Computed values

AgMn2Cl8 (P-1); r²SCAN+U+rVV10; calculated minimum vertical gap between the valence and conduction bands: 0.59 eV
Cs2Tl3InBr6 (C2/m); r²SCAN with spin–orbit coupling; SOC-corrected r2SCAN band gap: 2.57 eV
La4C5Cl2 (C2/m); HSE; calculated bandgap energy: 0.00 eV
Ni4Zr2ScGe2Si2 (Immm); r²SCAN; interband contribution to ε_2 at 0.5 eV: 33; interband contribution to ε_2 at 0.75 eV: 26; interband contribution to ε_2 at 1 eV: 21; interband contribution to ε_2 at 1.25 eV: 23; interband contribution to ε_2 at 1.5 eV: 23; interband contribution to ε_2 at 2 eV: 19
OsSm3 (Pnma); r²SCAN (remark: metallic, and in good metals electrons carry most of the heat); Pugh's ratio B/G: 2.43; compressional wave velocity: 3.11 km/s; sound velocity v_T (shear mode): 1.61 km/s; average sound speed v_avg: 1.80 km/s; Debye temperature (Θ_D): 176 K; lower limit of lattice thermal conductivity: 0.38 W/m·K
Ag3ScSr2Sb4 (P-4m2); r²SCAN+rVV10; number of 5p electrons per antimony atom in filled states: 4.1; E_F-referenced center of mass of the occupied Sb 5p partial DOS: -3.35 eV
MnV2O10P2 (P21/c); HSE; calculated bandgap energy: 3.11 eV
Ni2Mg2Ca5 (Cmce); r²SCAN; E_f: 0.01 eV atom⁻¹
InZnLaSe3 (Cmcm); r²SCAN+rVV10 shifted to the HSE06 gap; index of refraction for a-polarized light (589 nm): 3.14; RI at 589 nm (along b): 3.19; refractive index along the c axis at 589 nm: 2.94
SnMnF4 (C2); r²SCAN+U+rVV10; net magnetic moment μ: 0.00 μ_B/atom
InYLa3 (Cmcm); r²SCAN; interband contribution to ε_2 at 3 eV: 9.4; interband contribution to ε_2 at 5 eV: 5.1
Pd3NiAs2 (Ibam); HSE; calculated bandgap energy: 0.00 eV
La2CuAl (Imm2); r²SCAN; density of states at the Fermi level: 0.82 per eV per atom
Ag2Pt7Sr3 (R-3m); r²SCAN; product of resistivity and electron mean free path along the least favourable axis: 26.7 ×10⁻¹⁶ Ω m²
Ta4MnRu3 (Pmmm); r²SCAN; unsigned on-site spin magnetic moment (Mn, w/ SOC): 1.59 μB
GeO2 (C2/c); HSE; calculated bandgap energy: 5.55 eV; vs expt.: GeO2 (rutile, P42/mnm): band gap 4.6 eV (single crystal, spectroscopic ellipsometry)